Computed values

Within r²SCAN+U, triclinic Rh2Ni5O8 in P-1, #2 is found to have a largest atomic magnetic moment of 1.68 μB, a magnetisation μ0M of 0.00 T and an energy of the lowest non-ferromagnetic order relative to the ferromagnetic state of -46 meV per magnetic atom.

Within r2SCAN, tetragonal NiCo5La2BaSi6 in I-4m2, #119 (remark: the magnetic order is undecided) is found to have a largest atomic magnetic moment of 1.17 μB, a magnetisation μ0M of 0.00 T, an absolute spin polarisation at the Fermi level of 0.00 % and an energy of the lowest non-ferromagnetic order relative to the ferromagnetic state of -1 meV per magnetic atom.

Within r2SCAN, triclinic Zn7GeRuMo15O56 in P1, #1 (remark: the magnetic order is undecided) is found to have a largest atomic magnetic moment of 0.95 μB, a magnetisation μ0M of 0.02 T and an energy of the lowest non-ferromagnetic order relative to the ferromagnetic state of -0.1 meV per magnetic atom.

Within r2SCAN, rhombohedral RuBO3 in R-3c, #167 is found to have a largest atomic magnetic moment of 0.59 μB, a magnetisation μ0M of 0.00 T and an energy of the lowest non-ferromagnetic order relative to the ferromagnetic state of -11 meV per magnetic atom.

spinel V2GaO4 was studied in r2SCAN (remark: the magnetic order is undecided), where its largest atomic magnetic moment equals 1.78 μB, its magnetisation μ0M equals 0.00 T and its absolute spin polarisation at the Fermi level equals 0.00 %.

rosiaite-type CoGeTeO6 was studied in r2SCAN, where its largest atomic magnetic moment equals 2.63 μB, its magnetisation μ0M equals 0.00 T and its energy of the lowest non-ferromagnetic order relative to the ferromagnetic state equals -11 meV per magnetic atom.

rhombohedral Sc3O in R-3m, #166 was studied in r2SCAN (remark: the magnetic order is undecided), where its largest atomic magnetic moment equals 0.44 μB, its magnetisation μ0M equals 0.19 T and its absolute spin polarisation at the Fermi level equals 7 %.

Within r2SCAN, rhombohedral PaGdO4 in R-3m, #166 is found to have a largest atomic magnetic moment of 6.89 μB, a magnetisation μ0M of 0.00 T and an energy of the lowest non-ferromagnetic order relative to the ferromagnetic state of -1 meV per magnetic atom.

Within r²SCAN+U, orthorhombic CrNbO4 (chromium niobate) in Cmmm, #65 is found to have a largest atomic magnetic moment of 2.44 μB, a magnetisation μ0M of 0.00 T and an energy of the lowest non-ferromagnetic order relative to the ferromagnetic state of -7.6 meV per magnetic atom.

rhombohedral CoCa3LiO6 in R-3c, #167 was studied in r2SCAN, where its largest atomic magnetic moment equals 1.40 μB, its magnetisation μ0M equals 0.19 T and its energy of the lowest non-ferromagnetic order relative to the ferromagnetic state equals 3.7 meV per magnetic atom.

Within r2SCAN, TaMoO4 in I41md is found to have a largest atomic magnetic moment of 1.53 μB, a magnetisation μ0M of 0.00 T and an energy of the lowest non-ferromagnetic order relative to the ferromagnetic state of -46 meV per magnetic atom.

orthorhombic IrAlO4 in Cmmm, #65 was studied in HSE06, where its largest atomic magnetic moment equals 0.83 μB, its magnetisation μ0M equals 0.00 T and its energy of the lowest non-ferromagnetic order relative to the ferromagnetic state equals -66 meV per magnetic atom.

As measured, MnPtGa (P63/mmc) has a saturation moment per atom of 1.1 μB (single crystal, 2 K, SQUID-VSM magnetometry). Within r2SCAN, hexagonal MnPtGa in P63/mmc is found to have a largest atomic magnetic moment of 4.04 μB, a magnetisation μ0M of 1.05 T, an absolute spin polarisation at the Fermi level of 2 % and an energy of the lowest non-ferromagnetic order relative to the ferromagnetic state of 8 meV per magnetic atom.

Within r2SCAN, cubic Ta2Al2LaSr3O12 in Pn-3m, #224 (remark: the magnetic order is undecided) is found to have a largest atomic magnetic moment of 0.16 μB, a magnetisation μ0M of 0.05 T and an absolute spin polarisation at the Fermi level of 80 %.

Y3VO6 in R-3 was studied in r²SCAN+U (remark: the magnetic order is undecided), where its largest atomic magnetic moment equals 1.59 μB, its magnetisation μ0M equals 0.17 T and its energy of the lowest non-ferromagnetic order relative to the ferromagnetic state equals 0.0 meV per magnetic atom.

Hf2V3N5 in C2/m was studied in r2SCAN, where its largest atomic magnetic moment equals 1.77 μB and its magnetisation μ0M equals 0.00 T.

Within HSE06, BiFe(BO3)2 in R-3 is found to have a largest atomic magnetic moment of 4.11 μB, a magnetisation μ0M of 0.00 T and an energy of the lowest non-ferromagnetic order relative to the ferromagnetic state of -7 meV per magnetic atom.

Within r2SCAN, cubic CoReHf2 in Fm-3m, #225 is found to have a largest atomic magnetic moment of 1.29 μB, a magnetisation μ0M of 0.00 T, an absolute spin polarisation at the Fermi level of 0.00 % and an energy of the lowest non-ferromagnetic order relative to the ferromagnetic state of -55.7 meV per magnetic atom.

tetragonal MoO5P in P4/n, #85 was studied in r²SCAN+U (remark: the magnetic order is undecided), where its largest atomic magnetic moment equals 0.43 μB, its magnetisation μ0M equals 0.14 T and its energy of the lowest non-ferromagnetic order relative to the ferromagnetic state equals 0.0 meV per magnetic atom.

CsCl-type CoHf was studied in OFR2 (remark: the magnetic order is undecided), where its largest atomic magnetic moment equals 1.22 μB, its magnetisation μ0M equals 0.36 T and its absolute spin polarisation at the Fermi level equals 64 %.

Within r2SCAN, tetragonal SnGa14MnAs16 in I-42m, #121 is found to have a largest atomic magnetic moment of 4.11 μB, a magnetisation μ0M of 0.00 T and an energy of the lowest non-ferromagnetic order relative to the ferromagnetic state of -2 meV per magnetic atom.

tetragonal InCo2Se2 in I4/mmm, #139 was studied in r²SCAN+rVV10, where its largest atomic magnetic moment equals 2.12 μB, its magnetisation μ0M equals 0.00 T, its absolute spin polarisation at the Fermi level equals 0.00 % and its energy of the lowest non-ferromagnetic order relative to the ferromagnetic state equals -5 meV per magnetic atom.

tetragonal Ni4Co5 in I4/mmm, #139 was studied in r2SCAN, where its largest atomic magnetic moment equals 1.97 μB, its magnetisation μ0M equals 1.44 T, its absolute spin polarisation at the Fermi level equals 70 % and its energy of the lowest non-ferromagnetic order relative to the ferromagnetic state equals 110 meV per magnetic atom.

Experimentally, MnO (rock-salt, Fm-3m) has an ordered moment of 4.7 μB (for Mn). wurtzite manganese(II) oxide in P63mc, #186 was studied in r²SCAN+U, where its largest atomic magnetic moment equals 4.01 μB, its magnetisation μ0M equals 0.00 T and its energy of the lowest non-ferromagnetic order relative to the ferromagnetic state equals -139 meV per magnetic atom.

Within r2SCAN, cubic CdNi4La in F-43m, #216 is found to have a largest atomic magnetic moment of 0.26 μB, a magnetisation μ0M of 0.10 T, an absolute spin polarisation at the Fermi level of 53 % and an energy of the lowest non-ferromagnetic order relative to the ferromagnetic state of 6 meV per magnetic atom.

Within r2SCAN, pyrochlore Sc2Mn2O7 is found to have a largest atomic magnetic moment of 2.54 μB, a magnetisation μ0M of 0.64 T and an energy of the lowest non-ferromagnetic order relative to the ferromagnetic state of 1 meV per magnetic atom.

cubic Zn7Pt48Ni7Y2 in Fm-3m, #225 was studied in r2SCAN (remark: the magnetic order is undecided), where its largest atomic magnetic moment equals 1.22 μB, its magnetisation μ0M equals 0.16 T and its absolute spin polarisation at the Fermi level equals 1 %.

Within r2SCAN, Mn2GaB2 in Cmmm is found to have a largest atomic magnetic moment of 2.81 μB, a magnetisation μ0M of 0.00 T, an absolute spin polarisation at the Fermi level of 0.00 % and an energy of the lowest non-ferromagnetic order relative to the ferromagnetic state of -123 meV per magnetic atom.

Within r2SCAN, Al7IrW12O48 in P1 is found to have a largest atomic magnetic moment of 0.34 μB and a magnetisation μ0M of 0.00 T.

Within r²SCAN+U, triclinic ZnFe2Se4O16 in P-1, #2 (remark: the magnetic order is undecided) is found to have a largest atomic magnetic moment of 4.05 μB and an energy of the lowest non-ferromagnetic order relative to the ferromagnetic state of -1 meV per magnetic atom.

Within r2SCAN, tetragonal MgGd2La2CaSi2O12 in I41/acd, #142 (remark: the magnetic order is undecided) is found to have a largest atomic magnetic moment of 6.83 μB, a magnetisation μ0M of 0.59 T and an energy of the lowest non-ferromagnetic order relative to the ferromagnetic state of 0.0 meV per magnetic atom.

Ba16GaZr3O24 in P1 was studied in r²SCAN0 (remark: the magnetic order is undecided), where its largest atomic magnetic moment equals 0.87 μB and its magnetisation μ0M equals 0.01 T.